DFT results

Crystal	Symmetry	Case	Method	Remark	Result	experiment
HCHO* → HCO* + H* on the Si-terminated (10-11) surface of hexagonal MoSi₂	-	-	r²SCAN+rVV10//rev-vdW-DF2	the same calculation in rev-vdW-DF2 missed its lab check	energy barrier for the surface reaction from the adsorbed initial state 1.09 eV; saddle-point energy with respect to the gaseous reactant -1.12 eV	-
reaction Ru(acac)2(CO)* → Ru(acac)(CO)* + acac* on Al-terminated RuAl(100)	-	acac: acetylacetonate	harmonic transition-state theory on RPBE//rev-vdW-DF2	no saddle was found on the path	log10 of the forward rate constant in s⁻¹ at 200 °C 5.1; log10 of the forward rate constant in s⁻¹ at 300 °C 6.5; log10 of the forward rate constant in s⁻¹ at 400 °C 7.4; lg(k_rev/s⁻¹) at 300 °C, site-normalised, unit coverages 5.2	-
Al₃Sc	#221	-	r²SCAN+rVV10 on rescaled r²SCAN geometries	-	formation energy -0.49 eV/atom	formation enthalpy -174 kJ/mol (L12 ordered cubic, 300 K)
gas-phase reaction Mo(MeCp)(CO)2(NO) + Si(OH)4 → Mo(OSi(OH)3)(CO)2(NO) + MeCpH	-	second reactant: a molecular model of a silanol, in a model with no Si-H; surface modeled: silica; MeCpH: 1-methylcyclopentadiene	PBE0-D3(BJ)//ωB97X-D3(BJ)	not checked against measurements; the new group bends back onto the metal, which a surface may not allow	enthalpy change of the reaction at 298 K 111.0 kJ/mol	-
ZnCl(PH₃) + Cl⁻ channel of DEA to gaseous ZnCl₂(PH₃)	-	-	PBE0-D3(BJ)//ωB97X-D3(BJ)	not checked against measurements	thermodynamic threshold (T = 0 K) 0.96 eV	-
Ru(cyclo[CCHCHCHCHCH])(chd) adsorbed on Ru(0001) precovered with 1.3 C6H6 per nm²	-	1.59 nm² cell, chd: 1,3-cyclohexadiene	rev-vdW-DF2	-	q_ads (Bader) -0.59 e; work function shift upon adsorption -0.37 eV; highest adsorbate normal-mode frequency (harmonic approximation) 3078 cm^-1	-
amorphous Na2Si2O5	-	reaction Si-O + H2O → Si-OH + H-O of one molecule with one Si-O bond, at one 1.58 Å bond picked as typical, with the attacked Si bonded to 4 O, and the leaving O to 1 Si and 3 Na at angles of 92°, 108° and 132° to the bond, at the transition state	r²SCAN+rVV10	a learned potential made the glass; other bonds change too; the attacked bond doesn't fully break	imaginary frequency (rest of the glass fixed) 588 cm^-1; distance between the attacked Si and the leaving O 1.68 Å; internuclear distance r between the attacked silicon and the oxygen of the attacking molecule 2.06 Å; O–H distance (O from the molecule, H the transferred atom) 1.24 Å; distance between the leaving O and the transferred H 1.15 Å	-
HfZrO₄	#7	gallium–nitrogen defect pair (Ga_Hf–N_O), polar orthorhombic phase, Hf and Zr in alternate (001) planes, charge -2, on the O site with 2 Hf at 2.12 to 2.24 Å and 2 Zr at 2.15 to 2.26 Å, atom: N with 1 Ga at 1.95 Å, 2 Zr at 2.14 to 2.22 Å and 1 Hf at 2.19 Å, part of the defect	HSE06 ΔSCF on r²SCAN geometries	such values missed their lab check	N 1s XPS chemical shift vs. N on the O site (q = -1) 0.03 eV	-
diamond cubic Si	#227	tellurium–vacancy pair (Te_Si–Vac_Si), net spin 1 μB at charge -1 and 0 μB at charge -2	r2SCAN meta-GGA	it has rearranged away from the named sites	generalised configuration coordinate offset ΔQ between the -1 and -2 charge states 8.60 amu^½ Å; largest single-atom relaxation between charge states -1 and -2 0.70 Å	-
amorphous Ta2O5 with 4.7 OH per nm²	-	reaction O-H* + MoO2Cl2 → O-MoOCl2(OH)* at a full inhibitor layer of acetic acid (bound by AcOH + OH* → C2H3O2* + H2O; 3.9 per nm²), less one molecule per cell,, 1.27 nm² cell	rev-vdW-DF2//r²SCAN+rVV10	not checked against measurements; from a constrained structure, not a true saddle; one patch of a glass that a learned potential made; the slab has a lower form	E_TS relative to the separated reactants 0.05 eV; activation energy E_a referenced to the adsorbed state 1.51 eV; transition-state energy difference between the inhibited and uninhibited surfaces (inhibited − uninhibited, each at its best site) 1.47 eV	-
free-standing HfO₂ slab (parent phase: polar orthorhombic Pca21, orientation: (011), cation layers: 8)	-	polar axis c, in-plane lattice relaxed, with areas as cut, with 1 × (OH⁻ added on the positive face and H⁺ added on the negative face) per 37 Å² cell	r²SCAN+rVV10	not checked against measurements	percent change in the distance between cation planes 7 and 8 with respect to the bulk (counting from the positively polarized surface) -8.8 %	-
Ruddlesden-Popper Ba2ZrO4	-	stress-free, space group I4/mmm, the ideal Ruddlesden-Popper cell's axes a ≤ b	PBEsol on r²SCAN+rVV10 geometries	not checked against measurements; functionals give different space groups	average BEC of O along a -2.75 e; avg. O Born effective charge (BEC, bb component) -2.75 e; mean Z*_cc(O) -2.80 e	-
bare Cu(100)	-	ordered monolayer of the carboxylic acid C19H38O2 (R-COOH → RCOO* + ½ H2, R = octadecyl), 3.94 molecules per nm², 1 per cell	rev-vdW-DF2	-	number of tail bonds in the gauche conformation 0 per cell; mean number of surface anchoring bonds 3 per molecule; mean d(O_mol–Cu_surf) 2.07 Å	-
(0001) surface of β-Si₃N₄ bearing 6.0 NH₂ and 6.0 NH per square nanometer	-	band of the antisymmetric Si-N stretch of NH bonded to two Si (one mode per cell) at the reacting site after the step N-H* + Si(nPr)Cl3 → N-Si(nPr)Cl2* + HCl, 1.5 nm² cell	r²SCAN+rVV10	the product may have lower forms	mean bond length ⟨r⟩ of the stretching bonds 1.697 Å; Cartesian interatomic force constant along the bond 22.3 eV/Å²; relative weight of the specified vibration in the band 62 %	-
reaction Hhfac* → hfac* + H* on Al-terminated θ-CuAl2(001)	-	Hhfac: hexafluoroacetylacetone (enol), hfac: hexafluoroacetylacetonate	harmonic transition-state theory on optB88-vdW//rev-vdW-DF2	the same calculation in rev-vdW-DF2 missed its lab check on barriers; the surface itself rearranges	lg(k_rev/s⁻¹) at 300 °C, site-normalised, unit coverages -0.7	-
Cu₂O(100) with bridging OH at an areal density of 5.6/nm², standing in for copper's native oxide	-	reaction O-H* + MoO2Br2 → O-MoOBr2(OH)*, 1.43 nm² cell	rev-vdW-DF2//r²SCAN+rVV10	r2SCAN+rVV10 missed its lab check on barriers; an electron probably moves on adsorption; its electronic state is in doubt	activation energy E_a referenced to the adsorbed state 1.05 eV	-
reaction TiCpCl3* + SiCl3* → TiCpCl2* + SiCl4* on Si-terminated TiSi(210) (axes b < c < a)	-	-	r²SCAN+rVV10//rev-vdW-DF2	the same calculation in rev-vdW-DF2 missed its lab check	E_a relative to separately adsorbed reactants 1.06 eV	-
the gas-phase reaction ZnMe(OEt) → ZnHMe + MeCHO	-	-	PBE0-D3(BJ)	not checked against measurements	one-step enthalpy of the transition state relative to the reactants at 298 K 138.3 kJ/mol; one-step entropy change on activation at 298 K and 1 bar -6 J/(mol K)	-
the gas-phase dissociation MnO2⁺ → MnO + O⁺	-	-	ωB97M-V//ωB97X-D3(BJ)	not checked against measurements; the double hybrid and the other functionals disagree; a ground state's spin is unsure	dissociation energy (T = 0 K) 7.36 eV	-
gas-phase reaction MoO2Br2 + Si(CH3)(OSiH3)3 → MoO2(CH3)Br + SiBr(OSiH3)3	-	second reactant: a molecular model of a methyl; surface modeled: a low-k organosilicate	transition-state theory with Eckart tunneling on r²SCAN-D4//ωB97X-D3(BJ) (ωB97X-V for some structures)	not checked against measurements; another of the model's groups binds in the highest saddle, which may lie too low	log₁₀ of the second-order rate constant (cm³ molecule⁻¹ s⁻¹) in the infinite-pressure limit at 100 °C -42.3; log₁₀ of the second-order rate constant (cm³ molecule⁻¹ s⁻¹) in the infinite-pressure limit at 200 °C -36.9; log₁₀ of the second-order rate constant (cm³ molecule⁻¹ s⁻¹) in the infinite-pressure limit at 300 °C -33.4; log₁₀ of the second-order rate constant (cm³ molecule⁻¹ s⁻¹) in the infinite-pressure limit at 400 °C -30.9	-
the gas-phase reaction Al(CH3CH(CH3)O)(CH3)2 + Si(OOH)(OSiH3)3 → Al(OOSi(OSiH3)3)(CH3)2 + CH3CH(CH3)OH	-	second reactant: a molecular model of a hydroperoxide; surface modeled: silica	ωB97X-D3(BJ)	-	r(H–O) for the bond formed in the second product 0.96 Å; second-product Mayer bond order for the newly created H–O bond 0.98	-
O substituting for N at the (11-21) twin boundary in WC-type TaN	-	most stable site, one solute atom per 0.66 nm²	r2SCAN meta-GGA	-	shortest O-Ta distance from the solute 2.15 Å; shortest O-N distance from the solute 2.79 Å; q_Bader of the O solute -1.33 e; volume of the Voronoi polyhedron around the O solute 11.8 Å3	-
gas-phase dissociative electron attachment e⁻ + Si(NHSiMe3) → Si⁻ + NHSiMe3	-	-	B2GP-PLYP-D3(BJ)//ωB97X-D3(BJ)	not checked against measurements	thermodynamic threshold (T = 0 K) 3.37 eV	-
zinc-blende SiGe	#216	hydrogen–oxygen defect pair (Hᵢ–Oᵢ), an ordered alloy, charge +1, C1 symmetry, local vibrational mode: the 4th highest of 5 found about its light atoms	r2SCAN meta-GGA	further local modes may be missing	fractional contribution to the mode kinetic energy from a Si neighbour 1.72 Å away from the O of the defect 0.37; mode kinetic energy fraction on the defect O 0.36; fractional contribution to the mode kinetic energy from a Ge neighbour 1.94 Å away from the O of the defect 0.09; mode kinetic energy fraction on the defect H 0.05; squared amplitude of the normalized mass-weighted eigenvector on a Ge atom close to the defect 0.02; angular deviation from ⟨111⟩ of the motion of the oxygen atom in the defect 24 degrees	-
tungstenite (WS₂)	#194	germanium on the sulfur site (Ge_S)	HSE06 hybrid DFT	-	zero-phonon line for hole capture in charge state -2 1.05 eV; lattice reorganization energy λ (h⁺ capture, initial q = -2) 0.12 eV; average phonon energy for hole capture in charge state -2 23 meV; lower limit on the Huang–Rhys factor for hole capture by a center of charge -2 5.3; classical activation barrier to radiationless hole capture at a centre of charge -2 1.74 eV; PL peak position for radiative hole capture by the -2 charge state 0.92 eV	-
CoSi2	-	(112) surface, fluorite structure, unreconstructed, terrace ending in a whole Si-Co-Si layer, vicinal to (111), second lowest-energy edge termination in PBEsol at midway chemical potentials, whose least coordinated atom is Si with 5 neighbours, stoichiometric	RPBE on rescaled PBEsol geometries	not checked against measurements	electron work function 4.72 eV	-
amorphous Ga-Zn-O with Ga:Zn = 1:1	-	Zn atom (bonded to 4 O; 3.69 Å from the defect) at an O vacancy (charge 0; the missing O was bonded to 2 Ga and 1 Zn; nearest metals Ga at 1.4 Å, Zn at 1.8 Å, Ga at 2.1 Å, Ga at 3.3 Å and Zn at 3.3 Å)	LAK on r²SCAN geometries	such values missed their lab check; a learned potential made the glass	⁶⁷Zn quadrupolar coupling constant C_Q 23.9 MHz	-
the asymmetric 43.2° grain boundary (5 -8 4)/(-10 -2 1) (Σ35) in bcc Mo	-	-	LAK + Landauer transport	the same calculation in r2SCAN missed its lab check	Sharvin-corrected specific resistance 0.999 fΩ m²; average probability that an electron coming from the (5 -8 4) grain is reflected 53.3 %; average probability that an electron coming from the (-10 -2 1) grain is reflected 54.7 %; Landauer conductance per unit area 0.5409 ×10¹⁵ S/m²	-
gas-phase dissociation RhCp(PF3)⁺ → Rh(PF3)⁺ + Cp	-	-	ωB97M-V//ωB97X-D3(BJ)	not checked against measurements	dissociation energy (T = 0 K) 3.75 eV	-
second TS of hydrolytic Ge–O bond scission by H2O in aqueous Ge(OH)F₂-OGe(OH)₃ (a molecular model of GeO₂)	-	3 further explicit waters, in pure water, associative path; at this point: Ge-O forms	B3LYP-D4/C-PCM	-	Ge–O(leaving group) distance 1.782 Å; absolute value of the imaginary frequency 105 cm^-1; forming Ge–O bond distance 3.150 Å; angle between the incoming and leaving groups at the reaction center 173 degrees	-
Langmuir–Hinshelwood reaction AlI₂* + Ti(N(CH₃)₂)2Cl₂* → AlClI₂* + Ti(N(CH₃)₂)2Cl* on the Al-terminated (110) facet of γ-phase TiAl	-	-	r²SCAN+rVV10//rev-vdW-DF2	the same calculation in rev-vdW-DF2 missed its lab check; a lower minimum lies just before the saddle; the slab's lower magnetic state isn't used	E_a relative to separately adsorbed reactants 0.49 eV	-
gas-phase DEA channel InCl₃(thf) + e⁻ → Cl⁻ + InCl₂(thf)	-	thf: tetrahydrofuran	ωB97M-V//ωB97X-D3(BJ)	not checked against measurements	thermodynamic threshold (T = 0 K) 0.43 eV	-